compound, symmetry, case, theory, remark, result, measured
MnRuAuAl, F-43m, -, HSE06 hybrid DFT, -, lowest optical phonon frequency at Γ (imaginary shown as negative) 147.4 cm-1, -
IrPt₃Rh₄, R3̄m, pressure: 1.5 GPa, r2SCAN meta-GGA, -, lowest optical phonon frequency at Γ (imaginary shown as negative) 103.2 cm-1, -
ordered PbS₀.₆Se₀.₄, R3̄m, "under uniaxial strain of -4.5% in the [0001] direction, other dimensions fixed", r2SCAN meta-GGA, -, lowest optical phonon frequency at Γ (imaginary shown as negative) 33.54 cm-1, -
PdSbSr, P6̄m2, uniaxial strain ε = +1% along [11̄00], PET-OMAD-S (machine-learned potential), -, lowest optical phonon frequency at Γ (imaginary shown as negative) 72.92 cm-1, -
HNTi, F4̄3m, -, HSE06 hybrid DFT, -, lowest optical phonon frequency at Γ (imaginary shown as negative) 88.60 cm-1, -
AlKS₂, P4̄m2, -, DFT (PBEsol), -, lowest optical phonon frequency at Γ (imaginary shown as negative) 77.77 cm-1; mean high-frequency relative permittivity 3.885; orientationally averaged refractive index in the long-wavelength limit 1.971; birefringence (n_e − n_o) -0.113, -
BaITe, Immm, -, PET-MAD-S 1.6 (machine-learned potential), -, lowest optical phonon frequency at Γ (imaginary shown as negative) 31.86 cm-1, -
CdAl2Te4, I422, -, DFT (PBEsol), -, lowest optical phonon frequency at Γ (imaginary shown as negative) -53.33 cm-1, -
thortveitite-type In2Ge2O7, C2/m, +2.4% shear strain between [100] and [010], MACE-MPA-0 (machine-learned potential), -, lowest optical phonon frequency at Γ (imaginary shown as negative) -35.45 cm-1, -
ordered MgIn₁.₅Ga₀.₅O₄, R3̄m, under biaxial strain of -1.2% in the (112̄0) plane, r2SCAN meta-GGA, -, lowest optical phonon frequency at Γ (imaginary shown as negative) 88.87 cm-1; mean high-frequency relative permittivity 3.619; orientationally averaged refractive index in the long-wavelength limit 1.902, -
N₃NbRuTa, Amm2, -, DFT (PBEsol), -, lowest optical phonon frequency at Γ (imaginary shown as negative) -99.15 cm-1, -
CGeSi, P3m1, pressure: 6 GPa, r2SCAN meta-GGA, -, lowest optical phonon frequency at Γ (imaginary shown as negative) 88.46 cm-1, -
KLaSrF6, P3, -, HSE06 hybrid DFT, -, lowest optical phonon frequency at Γ (imaginary shown as negative) 14.97 cm-1, -
SbSrZr, I4/mmm, -, MACE-MPA-0 (machine-learned potential), -, lowest optical phonon frequency at Γ (imaginary shown as negative) 71.90 cm-1, -
LiRu₂Si, Fm3̄m, in the unit cell of LiCo₂Si, HSE06 hybrid DFT, -, lowest optical phonon frequency at Γ (imaginary shown as negative) 264.3 cm-1, -
GaPtSc, P6₃/mmc, in the unit cell of TiPtGa, MACE-MPA-0 (machine-learned potential), -, lowest optical phonon frequency at Γ (imaginary shown as negative) 77.00 cm-1, -
NiPt₂W, I4̄m2, -, EAM (force field), doubtful: it relaxed to a cell whose proportions differ from the given one's by over 8%, lowest optical phonon frequency at Γ (imaginary shown as negative) 79.91 cm-1, -
AlCo₃, Fm3̄m, -, r2SCAN meta-GGA, -, lowest optical phonon frequency at Γ (imaginary shown as negative) 220.7 cm-1, -
ScAlN2, R-3m, at 16 GPa, DFT (PBEsol), -, lowest optical phonon frequency at Γ (imaginary shown as negative) 251.5 cm-1; mean high-frequency relative permittivity 8.047; orientationally averaged refractive index in the long-wavelength limit 2.837; birefringence (n_e − n_o) -0.021, -
GeO₂, Pbca, -, DFT (PBEsol), -, lowest optical phonon frequency at Γ (imaginary shown as negative) 122.9 cm-1; mean high-frequency relative permittivity 4.380; orientationally averaged refractive index in the long-wavelength limit 2.093, GeO2 (P42/mnm): electronic permittivity = 4.4 (along c); GeO2 (amorphous): refractive index = 1.607 (at 589 nm)
ordered Cs₀.₂₅Na₀.₂₅K₀.₅I, P2/m, -, HISS, -, lowest optical phonon frequency at Γ (imaginary shown as negative) 21.71 cm-1, -
anatase HfO₂, -, pressure: 12 GPa, DFT (PBEsol), -, lowest optical phonon frequency at Γ (imaginary shown as negative) 107.6 cm-1, -
PtS₂SnTe₂, P2/m, uniaxial strain ε = -1.2% along [100], optB88-vdW, -, lowest optical phonon frequency at Γ (imaginary shown as negative) 71.04 cm-1, -
ordered ZrS₀.₂₅Se₁.₇₅, P3m1, -, GFN1-xTB (tight binding), doubtful: it relaxed to a cell whose proportions differ from the given one's by over 8%, lowest optical phonon frequency at Γ (imaginary shown as negative) 14.18 cm-1, -
stannite Ag₂S₄SiZn, -, -, PET-OMat-S (machine-learned potential), -, lowest optical phonon frequency at Γ (imaginary shown as negative) 48.24 cm-1; mean κ_lat (T = 300 K) 1.075 W/mK; κ_L perpendicular to c at 300 K 1.185 W/mK; lattice thermal conductivity κ_L along c at 300 K 0.854 W/mK; mean κ_lat of the monoisotopic crystal at T = 300 K 1.082 W/mK, -
CoFeNi₂, P4/mmm, -, HISS, doubtful: it relaxed to a cell whose proportions differ from the given one's by over 8%, lowest optical phonon frequency at Γ (imaginary shown as negative) 209.7 cm-1, -
At₆F₃LaY₂, Cm, -, HSE06+D3(BJ), -, lowest optical phonon frequency at Γ (imaginary shown as negative) 52.85 cm-1, -
Nb3W, Pm-3n, -, DFT (PBEsol), -, lowest optical phonon frequency at Γ (imaginary shown as negative) 102.7 cm-1, -
Al₃NP₂, Imm2, -, r2SCAN meta-GGA, -, lowest optical phonon frequency at Γ (imaginary shown as negative) 159.8 cm-1; mean κ_lat (T = 300 K) 51.76 W/mK; mean κ_lat of the monoisotopic crystal at T = 300 K 51.76 W/mK, -
AuSe₂Y, C2/m, -, PET-OMAD-S (machine-learned potential), -, lowest optical phonon frequency at Γ (imaginary shown as negative) 50.97 cm-1, -
As₂In₂KORb, Cm, sheared by +2.25% between the [010] and [100] axes, r2SCAN meta-GGA, -, lowest optical phonon frequency at Γ (imaginary shown as negative) 65.96 cm-1, -
MgPtSc, Cmcm, under biaxial strain of -4.5% in the (001) plane, PET-OMat-S (machine-learned potential), -, lowest optical phonon frequency at Γ (imaginary shown as negative) 44.57 cm-1, -